crystal & symmetry & system & theory & remark & result & lab value \\
\hline
VGeSi & I4mm & - & PET-MAD-S 1.6 (machine-learned potential) & - & volume 13.3 Å³/atom & - \\
PbSi$_4$CGe$_4$ & R3m & at a pressure of 3 GPa & DFT (LDA) & - & volume 18.9 Å³/atom & - \\
InLaSeTe & R3m & - & DFT (PBEsol) & - & density 5.841 g/cm³; mean distance to the nearest neighbour 3.112 Å; lattice constant a 4.423 Å; lattice constant c 23.17 Å; mean distance from the Se site to its 3 nearest neighbours 2.970 Å & - \\
ZnBeS$_2$ & R3m & (0001) biaxial strain, ε = +1% & AM05 & - & volume 17.1 Å³/atom & - \\
Sn$_3$HfO$_8$ & R$\bar{3}$m & - & MACE-MPA-0 (machine-learned potential) & - & volume 15.6 Å³/atom & - \\
Sn$_2$Cu$_3$Ni$_3$ & Pm & +0.75% uniaxial deformation along [001] & DFT (PBEsol) & - & volume 13.1 Å³/atom & - \\
CuLi$_2$Sb & F$\bar{4}$3m & (001) in-plane biaxial strain of +2%, no out-of-plane cell relaxation & DFT (PBEsol) & - & energy relative to the unstrained cell 4.222 meV/atom; mean in-plane stress, positive in tension 2.330 GPa & - \\
Ge$_4$SSe$_2$Te & Pm & Pm-ordered, unlike-pair fraction 22% & rVV10 & - & volume 25.6 Å³/atom & - \\
SbFeO$_2$F$_2$ & C2/c & at a pressure of 6 GPa & HSE03 & - & magnetic moment 0.00 μB/atom & - \\
SnMoSe4 & P2/m & on the lattice of SnMoS4 & rev-vdW-DF2 & - & density of states within about 0.2 eV of the Fermi level 0.544 states/eV per atom & - \\
LaYAl2O6 & P-3m1 & - & DFT (PBEsol) & - & hole mass (harmonic mean over directions) 1.624 m_e & - \\
TaLaBa$_2$O$_6$ & C2/m & (001) biaxial strain, ε = +1% & DFT (PBEsol) & - & longest distance from Ta to its first shell of neighbours 2.008 Å; strain normal to the (001) plane -1.006 % & - \\
kesterite CNTS & - & (001) biaxial strain, ε = -0.75% & DFT (PBEsol) & - & calculated band gap 0.00 eV & Cu2NiSnS4 (phase not stated): optical gap 1.35 eV (direct, Cu-rich and Ni-poor film, Tauc plot) \\
magnesium metatitanate (MgTiO$_3$) & R$\bar{3}$ & at the lattice parameters of MgSiO$_3$ & MACE-MPA-0 (machine-learned potential) & - & bulk modulus 302 GPa & MgTiO3 (R-3): bulk modulus 161 GPa (single crystal, high-pressure single-crystal X-ray diffraction) \\
Ti3O4Te2 & P-3m1 & - & PBE+D3(BJ) & - & volume 15.2 Å³/atom & - \\
InSc$_2$N$_3$ & P$\bar{3}$m1 & - & DFT (PBE) & - & calculated band gap 1.03 eV & - \\
LiBGeO4 & I-4 & - & HSEsol & - & calculated band gap 6.71 eV & - \\
NbVSe$_4$ & P2$_1$/c & - & DFT (PBEsol) & - & density of states within about 0.4 eV of the Fermi level 0.620 states/eV per atom; spin polarisation near the Fermi level 22.69 %; largest spin moment on one atom 1.197 μB & - \\
bcc indium metal & - & - & DFT (PBE) & - & Poisson's ratio (Hill average) 0.455 & In (I4/mmm): Poisson's ratio 0.45 (298 K) \\
Cs$_2$TeSe$_2$ & Cmc2$_1$ & - & GLLB-SC & - & calculated smallest direct gap 1.797 eV & - \\
Sc2Ba2CuO6 & I4/mmm & - & DFT (r2SCAN) & - & density of states within about 0.4 eV of the Fermi level 0.104 states/eV per atom & - \\
ordered W$_{0.5}$Mo$_{0.5}$N & P$\bar{3}$m1 & - & DFT (PBE) & - & density of states within about 0.2 eV of the Fermi level 0.449 states/eV per atom; mean Fermi velocity 7.196 10⁵ m/s & - \\
Ni2GeSi & Pmc21 & +1.2% biaxial strain in the (001) plane & MACE-MPA-0 (machine-learned potential) & - & energy relative to the unstrained cell 2.060 meV/atom; mean in-plane stress, positive in tension 2.113 GPa & - \\
RbAsF6 & R-3 & - & DFT (r2SCAN) & - & lattice constant a 7.461 Å; lattice constant c 7.484 Å; density 3.788 g/cm³; mean distance to the nearest neighbour 1.893 Å & a = 7.497 Å (single crystal, single-crystal X-ray diffraction) \\
ordered GaP$_{0.8}$As$_{0.2}$ & Imm2 & - & SevenNet-l3i5 (machine-learned potential) & - & volume 21.3 Å³/atom & - \\
NbK$_3$O$_8$ & I$\bar{4}$2m & (110) biaxial strain, ε = -1% & DFT (PBEsol) & doubtful & hole mass (harmonic mean over directions) 3.464 m_e & - \\
SnGaAg$_2$ & P$\bar{6}$m2 & - & DFT (PBE) & - & formation energy 0.06 eV/atom & - \\
BiSbSTe$_2$ & - & two-dimensional crystal, biaxial in-plane strain ε = +4.5% & DFT (PBEsol) & without LO-TO splitting & highest zone-center phonon 213 cm-1 & - \\
GaMo$_2$C MAX phase & P6$_3$/mmc & (0001) biaxial strain, ε = -1.2% & PET-OMAD-S (machine-learned potential) & - & volume 12.9 Å³/atom & - \\
CuSb$_2$VO$_6$ & P2$_1$/c & - & PBE+U & - & volume 15.2 Å³/atom & - \\
tetragonal lithium indate & - & - & PBE+D3(BJ) & - & calculated band gap 2.01 eV & optical gap 4.0 eV (from a Tauc plot, at an unstated temperature, by diffuse reflectance, on a powder) \\
SnCdAgIr & P2$_1$ & (100) biaxial strain, ε = -1.6% & PET-OMAD-S (machine-learned potential) & - & volume 17.9 Å³/atom & - \\